Calculated properties

DFT-r2SCAN run on Al-terminated CsCl-type NiAl(100) with one adsorbed Cl atom per cell, 131 Å² surface cell (remark: not checked against measurements) finished: share of surface-reflected electrons that conserve k∥ = 0.95, interband reflection probability of electrons = 0.01
ωB97X-D3(BJ) run on gas-phase reaction MoOCl4 + Si(OH)(OSiH3)3 → MoO(OH)Cl3 + SiCl(OSiH3)3, second reactant: a molecular model of a lone silanol; surface modeled: silica finished: distance between the newly bonded Mo and O atoms in the first product = 1.85 Å, MBO of the newly formed Mo–O bond in product 1 = 1.13, q_Mo (Hirshfeld, product 1) = 0.88 e, r(Si–Cl) for the bond formed in the second product = 2.06 Å, Si-Cl Mayer BO (bond formed, product 2) = 1.12, q_Hirshfeld(Si) at the reaction site in the second product = 0.57 e
r2SCAN+rVV10 run on amorphous organosilicate dielectric (SiCOH) with a CH2 bridge fraction of 0.25 (model composition Si32C16O48H32), reaction Si-C + H2 → Si-H + H-C of one molecule with one Si-C bond, at one 1.88 Å bond picked as typical, with the attacked Si bonded to 2 O and 2 C, and the leaving C to 2 H and 2 Si at angles of 107°, 108° and 118° to the bond, with the molecule beside it, before it reacts (remark: the glass is a bond-switching model) finished: internuclear distance r between the attacked silicon and the leaving carbon = 1.88 Å, Si···H separation of the attacked centre and the guest molecule's attacking atom = 3.83 Å, d(H_attacking–H_transferred) = 0.75 Å, C(leaving)–H(transferred) distance = 3.56 Å
DFT-r2SCAN run on D019 MoIr3 finished: lattice parameter along the a axis = 5.5031 Å, unit cell dimension c = 4.3884 Å [lab value: a = 5.487, c = 4.385 Å (polycrystal, X-ray powder diffraction)]
r2SCAN+rVV10 run on polar orthorhombic (Pca2_1) ZrO2, La on 6.25% of cation sites, compensating O vacancies on 1.56% of O sites, uncompensated O vacancies on 1.56% of O sites, stress-free, one quasi-random Zr30La2O62 cell finished: effective CN of La = 6.2, mean bond length around La = 2.418 Å, effective CN of Zr = 6.6, mean bond length around Zr = 2.145 Å, effective CN of O = 3.3, mean bond length around O = 2.149 Å
LAK ΔSCF on r2SCAN geometries run on amorphous InGaZnO4 of low density (4.75 g/cm³), Ga atom (with a share of the trapped electrons; neighbours O at 1.82, 1.85 and 1.88 Å; nearest metal In at 2.65 Å; 1.9 Å from the defect) at an O vacancy holding one H (charge -1; as H on metal; the missing O was bonded to 2 In and 1 Ga; nearest metals Ga at 1.9 Å, In at 2.0 Å, In at 2.2 Å, Zn at 3.3 Å and Zn at 3.4 Å) (remark: not checked against measurements; a learned potential made the glass; the structure isn't a minimum in HSE06; metals trap two of the electrons, and in HSE06 such forms are almost never as stable as charge +1; without the cell's charged background, about 0.2 eV higher per unit of positive charge) finished: ΔBE(Ga 2p) relative to the Ga mean in the defect-free film = -0.73 eV
PBE0-D3(BJ)//ωB97X-D3(BJ) run on gas-phase dissociation NHSiMe3 → (CH3)2SiNH + CH3, parent molecule: trimethylsilylaminyl radical (remark: not checked against measurements) finished: bond dissociation energy (BDE) at 0 K = 1.87 eV
rev-vdW-DF2//r2SCAN+rVV10 run on F/Mo(110) with 21.5 F atoms nm⁻² adsorbed on the originally clean surface, 0.84 nm² cell (remark: a rebuilt layer, which a real surface needn't reach; r2SCAN+rVV10 missed its lab check on level shifts) finished: φ = 6.34 eV, work function change relative to the unmodified surface = 1.57 eV
ωB97M-V//ωB97X-D3(BJ) run on gas-phase ion-pair formation e⁻ + ZnMe(CH2Ph) → Zn(CH2Ph)⁺ + CH3⁻ + e⁻ (remark: not checked against measurements) finished: thermochemical threshold at 0 K = 9.85 eV
transition-state theory on HSE06-D3(BJ)//r2SCAN+rVV10 run on amorphous Si3N4 with 4.3 NH2 and 4.3 NH per nm², reaction [C2H3O2]* + HfCp(OMe)3 → OMe* + [C2H3O2]Hf(C5H5)(OMe)2 (HfCp(OMe)3 = (cyclopentadienyl)trimethoxohafnium) at a full inhibitor layer of acetic acid (bound by AcOH + NH2* → C2H3O2* + NH3; 4.3 per nm²), 1.16 nm² cell, gas at 10 Pa (remark: not checked against measurements; a higher saddle may lie on the way; from a constrained structure, not a true saddle; its edge-sharing tetrahedra may be unusually reactive; one patch of a glass that a learned potential made; the slab has a lower form; with estimated vibrations) finished: log10[k(250 °C)/s⁻¹] for the adsorbed precursor state reacting = -1.1
RPBE//rev-vdW-DF2 run on CH3F(a) → CH3(a) + F(a) on the Si-terminated (110) face of Mo3Si (remark: not checked against measurements) finished: reaction energy with each species adsorbed separately = -1.88 eV
DFT-PBEsol run on silicon-doped tetragonal-phase Hf0.5Zr0.5O2 (P42/nmc), doping level 6.25% of cation sites, stress-free, one quasi-random Hf15Zr15Si2O64 cell (remark: not checked against measurements; the tetragonal cell is distorted, and is tetragonal only on average) finished: smallest of the three pseudocubic lattice parameters = 5.035 Å, bpc (apc ≤ bpc ≤ cpc) = 5.054 Å, max(apc, bpc, cpc) = 5.186 Å
rev-vdW-DF2//r2SCAN+rVV10 run on bare Cu(111), tetrakis(dimethylamido)hafnium adsorbed on a full inhibitor layer of CF3COOH (bound by CF3COOH → C2O2F3* + ½ H2; 6.1 per nm²), 1.48 nm² cell (remark: not checked against measurements; the adsorbed precursor is ionized, so this holds only at about one per cell) finished: energy of molecular adsorption, with negative values meaning bound = -0.95 eV
a collision-limit estimate on CCSD(T)//PBE0-D3(BJ) run on gas-phase reaction SeMe(hmds) → SeMe + hmds, hmds: bis(trimethylsilyl)amido (remark: not checked against measurements) finished: log10 k∞ (s⁻¹), upper bound, 200 °C = -9.4, log10 k∞ (s⁻¹), upper bound, 300 °C = -4.3, log10 k∞ (s⁻¹), upper bound, 400 °C = -0.7
TASK on r2SCAN geometries run on bulk ZnO (P63mc) in which hydrogen occupies 6.25% of the oxygen positions (impurity density 2.6×10²¹ cm⁻³), periodic array of neutral dopants, at the undoped r2SCAN lattice, site symmetry 3m, no spin-orbit coupling (remark: not checked against measurements; another form is close in energy, and other methods may prefer it) finished: fraction of spectral weight remaining in the unfolded band at the Fermi surface (FS) = 57 %, H-projected weight of the band at EF = 2.2 %, band weight on replaced host atom (undoped, at FS) = 3.6 %
r2SCAN+rVV10 run on wurtzite-type Al0.67Sc0.33N(0001) capacitor with Si-terminated CoSi2(111) electrodes at zero bias, 8 cation planes thick, ordered alloy with zigzag chains of the rarer cation, fluorite-type CoSi2 strained to fit the film, abrupt single-domain model, polarized from bottom to top, with one N moved from the film's outermost layer into the electrode at the top interface, one per 83 Å², neutral cell, planes counted from the interface that the polarization points away from (remark: not checked against measurements; an electrode reconstructed) finished: local band energy relative to EF in cation plane 7, with the defect minus without = -0.13 eV, local band energy relative to EF in cation plane 8, with the defect minus without = -0.05 eV